DFT results

According to HSE06, ThMgAsN [P4/nmm] has a calculated minimum direct band gap of 1.76 eV.
At the HSE06+D3 level, beta-SnS [Cmcm] shows a calculated minimum direct band gap of 0.96 eV, a volumetric mass density of 5.54 g cm⁻³ and a formation energy with respect to competing phases of 17 meV/atom. In experiments on SnS (Pnma), the density is 5.08 g/cm³ (288 to 298 K). In experiments on SnS (orthorhombic, Pnma), the smallest direct gap is 1.3 eV.
According to HSE06, Re3SnAs6 [R-3m, no. 166] has a calculated minimum direct band gap of 0.91 eV and a calculated fundamental gap including spin–orbit effects of 0.93 eV.
According to HSE06, cadmium chromate [Cmcm, no. 63] has a calculated minimum direct band gap of 3.54 eV.
At the r2SCAN level, Ca10V6O25 [P-6, no. 174] shows a calculated minimum direct band gap of 2.73 eV.
According to HSE06, Hg3As2O2F8 [P-1, no. 2] has a calculated minimum direct band gap of 0.89 eV.
At the r2SCAN+rVV10 level, Li2LaInTe4 [I-42m, no. 121] shows a calculated minimum direct band gap of 1.30 eV.
At the r2SCAN+rVV10 level, Ba2PtTe [R-3m] shows a calculated minimum direct band gap of 1.51 eV.
At the HSE06 level, NH4Cl3 [R3m, no. 160] shows a calculated minimum direct band gap of 3.96 eV.
At the r2SCAN level, LiGeCl3 [P63, no. 173] shows a calculated minimum direct band gap of 4.23 eV.
At the HSE06 level, ZnAl2Se4 [I-4] shows a calculated minimum direct band gap of 3.28 eV, a volumetric mass density of 4.23 g cm⁻³ and a formation energy with respect to competing phases of -18 meV/atom. As measured, it has a band gap of 3.52 eV (13 K, optical energy gap) and a density of 4.37 g/cm³ (chalcopyrite type).
At the HSE06 level, LaTiNbO6 [Cm, no. 8] shows a calculated minimum direct band gap of 4.92 eV.
At the HSE06 level, SrBi2O6 [P-31m, no. 162] shows a calculated minimum direct band gap of 2.69 eV.
At the HSE06 level, NaBaBi [P-62m, no. 189] shows a calculated minimum direct band gap of 0.90 eV.
According to HSE06, MgSc2Te2I4 [C2/m, no. 12] has a calculated minimum direct band gap of 1.96 eV.
At the r2SCAN level, lithium calcium germanate [I-42m, no. 121] shows a calculated minimum direct band gap of 5.13 eV.